Calculated properties

Compound & Symmetry & Theory & Atomic volume [Å3/atom] & experimental value \\
\hline
Na2MgSn & P6_3/mmc & optB86b-vdW & 27.5 & volume = 27.85 Å³/atom (293 K, diffraction) \\